First-principles data

Within SevenNet-l3i5 (machine-learned potential), Ag₂BaS₂ [P3̄m1, No. 164] is found to have an atomic volume of 24.7 Å3/atom. As measured, Ag2BaS2 (P-3m1) has a volume of 23.97 Å³/atom (diffraction).

t-O₂Zr was studied in vdW-DF-cx, where its atomic volume equals 11.2 Å3/atom. In experiments on it, the volume is 11.13 Å³/atom (diffraction).

GeO₂Sn [P4mm, No. 99] was studied in DFT (LDA), where its atomic volume equals 14.6 Å3/atom.

Within PET-OMat-S (machine-learned potential), SrCa6Cd [P4/mmm] (remark: doubtful: it relaxed to a cell whose proportions differ from the given one's by over 8%) is found to have an atomic volume of 39.6 Å3/atom.

Within DFT-PBE, Hf2NbN3 [P-3m1] (+1.5% uniaxial strain along [0001]) is found to have an atomic volume of 11.4 Å3/atom.

Within SevenNet-l3i5 (machine-learned potential), H₂Na₂OSe [Pm, No. 6] is found to have an atomic volume of 17.7 Å3/atom.

Within DFT-PBEsol, HfZr5N6 [C2/m] (-1% biaxial strain in the (100) plane) is found to have an atomic volume of 11.6 Å3/atom.

WC-type NNb was studied in DFT-PBE, where its atomic volume equals 10.9 Å3/atom. Measurements on it find a volume of 10.44 Å³/atom (diffraction).

As₇Ca₅Ni₉ [P6̄, No. 174] was studied in DFT-PBE, where its atomic volume equals 16.9 Å3/atom.

Ge5Sn [Imm2] was studied in DFT (LDA), where its atomic volume equals 24.5 Å3/atom.

Ge₃Si [R3̄m, No. 166] ((0001) biaxial strain, ε = +1%) was studied in Tersoff (force field), where its atomic volume equals 22.3 Å3/atom.

Se₅Ta₂Te₃W₂ [P3m1, No. 156] ((0001) biaxial strain, ε = -0.75%) was studied in PBE+D3(BJ), where its atomic volume equals 21.8 Å3/atom.

Within PET-OMAD-S (machine-learned potential), Mg2SiO4 [Fd-3m] is found to have an atomic volume of 9.4 Å3/atom. In experiments on it, the volume is 9.36 Å³/atom (diffraction).

AuInS₂ [C2/m, No. 12] was studied in DFT-PBE, where its atomic volume equals 21.0 Å3/atom.

Within DFT-PBEsol, CrNbO₄ [Imm2, No. 44] is found to have an atomic volume of 17.3 Å3/atom.

Within PBE+D3(BJ), Mg₂Sb₂Te₅ [P3̄m1, No. 164] is found to have an atomic volume of 28.8 Å3/atom.